First-principles data

CoRu₅Sn₆ in #12, biaxially strained by +2.4% in the (001) plane by r2SCAN (remark: doubtful: the cells may be in different spin or electronic states, so their differences needn't come from the stated change) -> electronic DOS in a window of about ±0.4 eV centered on the Fermi energy 0.584 states/eV per atom, spin polarization ratio near the Fermi energy -41.87 %
dithallium sulfide in #164 by PBEsol (remark: doubtful: it relaxed to a cell whose proportions differ from the given one's by over 8%) -> cell volume per atom 29.1 Å^3/atom; vs expt.: volume = 28.71 Å³/atom (diffraction)
Cd5Be3S7Te in Cm, -2% uniaxial strain along [010] by PBEsol -> computed E_g 1.22 eV
Zn₂MnWO₆ in #14 by PBEsol -> highest spin magnetic moment among all atomic sites 4.256 Bohr magnetons
Mn₃Co₄ in #139 by MACE-MPA-0 (machine-learned potential) -> bulk modulus K 150 GPa
Cu₂MgSiSSe₃ in #8, keeping the Cu₂MnSiSSe₃ lattice by r2SCAN -> mean nearest-neighbour distance 2.271 angstrom, ⟨d_NN⟩ (Mg site, 4-fold coordination) 2.542 angstrom
ZrW2 in P63/mmc by HSE06 -> electronic DOS in a window of about ±0.4 eV centered on the Fermi energy 0.378 states/eV per atom, VRH shear modulus G 96.86 GPa, E_VRH 254.7 GPa, elastic stiffness constant C11 380.5 GPa, elastic stiffness constant C12 157.2 GPa, elastic stiffness constant C13 156.5 GPa
AcFeO₆I in #149 by rSCAN -> net magnetic moment μ 0.45 μ_B/atom
orthorhombic GeS in Pnma by MS2 (remark: doubtful) -> conduction-band effective mass 0.29 m0
TaCo₄Al₅ in #123 by optB86b-vdW -> electronic DOS in a window of about ±0.2 eV centered on the Fermi energy 0.486 states/eV per atom
C₁₆H₆F₄N₂O₂ in #14, pressure: 2 GPa by rVV10 -> computed minimum direct band gap 0.932 eV
Au₄Sn₂BiSb in #119 by SevenNet-0 (machine-learned potential) -> cell volume per atom 25.0 Å^3/atom
Ag₈Sn in #139 by GFN1-xTB (tight binding) -> elastic stiffness constant C44 35.71 GPa, Poisson's ratio (Voigt–Reuss–Hill average) 0.397, longitudinal wave speed c_L in a polycrystal 4.089 km/s, transverse elastic wave velocity in the polycrystal 1.690 km/s, Θ_D (elastic) 215.9 K
Ga4Al2P3As3 in Pm, +3.6% uniaxial strain along [100] by r2SCAN -> cell volume per atom 22.0 Å^3/atom
Sn₂ZrS₄Te₂ in #164 by LDA (remark: doubtful: it includes the strain energy of another functional's geometry) -> heat of formation -0.74 eV atom⁻¹
Ru₆Al₄SiGe in #12, uniaxial [100] strain of +1% by WC -> computed E_g 0.00 eV